| Formula | Symmetry | Case | Functional | Remark | Result | measured |
|---|---|---|---|---|---|---|
| Ti4CN | I-4m2, #119 | - | PBEsol | - | mean density of states in a window of roughly ±0.2 eV centred on EF 0.531 states/eV per atom | - |
| Cr2VNb2N5 | P1 | Cm order | r2SCAN | - | total magnetic moment per atom 0.6 Bohr magnetons per atom | - |
| Na3AsS4 | I-43m, #217 | - | HSE06 | - | volume per atom 22 Å^3/atom | - |
| yttrium chromium boride (Y2Cr2B3) | C2/m, #12 | - | AM05 | - | theoretical E_gap 0.0 eV | - |
| intermetallic Mn6Fe3Co2Ni | Cc, #9 | - | MACE-MPA-0 (machine-learned potential) | - | bulk modulus B 179 GPa | - |
| barium strontium calcium sulfide (BaSrCa2S8) | P422, #89 | - | PBEsol | - | reciprocal of the direction-averaged inverse hole effective mass 0.466 m_0 | - |
| Zn2HgS3 | P1 | - | LDA | - | reciprocal of the direction-averaged inverse hole effective mass 0.528 m_0 | - |
| Sc3CAs | Cmcm | - | PBEsol | - | E_f -0.9 eV per atom | - |
| intermetallic AuAg5Sn6 | P-3m1, #164 | fixed AuCu5Sn6 cell | r2SCAN | - | average distance from each atom to its closest neighbor 2.643 angstrom; Ag-site bond length averaged over the 8 nearest neighbours 2.688 angstrom | - |
| Zn3Hg5Se4Te4 | Cm, #8 | P1 ordering, 50% unlike pairs | PBEsol | - | E_f -0.3 eV per atom | - |
| intermetallic Sc5Co4Ga | P4/mmm, #123 | - | LDA | doubtful: it includes the strain energy of another functional's geometry | E_f -0.5 eV per atom | - |
| Sr4Cu4AsPBi2 | P-6m2 | - | M05-2X | - | theoretical E_gap 2.5 eV | - |
| intermetallic Ag2AuAl | P4/mmm, #123 | - | SOGGA | - | mean density of states in a window of roughly ±0.2 eV centred on EF 0.286 states/eV per atom; average electron speed at the Fermi level 9.318 10⁵ m/s; Voigt–Reuss–Hill shear modulus 34.48 GPa; aggregate Young's modulus Y (VRH) 95.29 GPa; stiffness matrix element C11 191.3 GPa; stiffness matrix element C12 91.73 GPa | - |
| Au2CdSiSe4 | I-42m | - | r2SCAN | - | mass density 6.968 g/cm3; average distance from each atom to its closest neighbor 2.430 angstrom; unit-cell parameter a 5.888 angstrom; lattice constant c 11.69 angstrom; Au-site bond length averaged over the 4 nearest neighbours 2.602 angstrom | - |
| nickel zirconium tin oxide (Ni2ZrSnO6) | R3, #146 | spin-polarized, FM | LDA+U | - | maximum atom-resolved spin moment 1.686 μ_B | - |
| iridium rhodium telluride (Ir2RhTe8) | P-1, #2 | - | vdW-DF2 | - | theoretical E_gap 0.0 eV | - |
| In3Al2N4As | Imm2 | +1.6% biaxial strain in the (001) plane | PBEsol | - | mean density of states in a window of roughly ±0.2 eV centred on EF 0.084 states/eV per atom; energy difference ΔE with respect to the unstrained lattice 3.035 meV/atom; mean in-plane stress (negative in compression) 2.108 GPa | - |
| SbOCl | P4/nmm, #129 | fixed SbOBr cell | mTASK | - | onset of the high-absorption region (α ≥ 10/μm) 4.593 eV; reflectivity at 589 nm 14.39 %; refractive index at 589 nm 2.223; k (589 nm) 0.000; refractive index at 193 nm 2.490; k (193 nm) 1.353 | - |
| intermetallic FeCo3Ni3 | I4mm, #107 | - | LDA | - | total magnetic moment per atom 1.3 Bohr magnetons per atom | - |
| Cu2CdGeSe4 | C2, #5 | - | r2SCAN | - | theoretical E_gap 0.2 eV | Cu2CdGeSe4 (I-42m): band gap 1.29 eV (300 K) |
| RbBrCl2 | R-3m, #166 | (0001) in-plane biaxial strain of +1% | RS-DDH | - | theoretical E_gap 5.0 eV | - |
| CaTi2O5 | P-1 | on the lattice of CaGe2O5 | PBEsol | - | theoretical lowest direct bandgap 3.004 eV | - |
| Ga2AlAs2Bi | P3m1, #156 | - | r2SCAN | - | E_f -0.3 eV per atom | - |
| Sc4SnAsTe2 | P2/m, #10 | - | r²SCAN+rVV10 | - | mean density of states in a window of roughly ±0.2 eV centred on EF 0.344 states/eV per atom | - |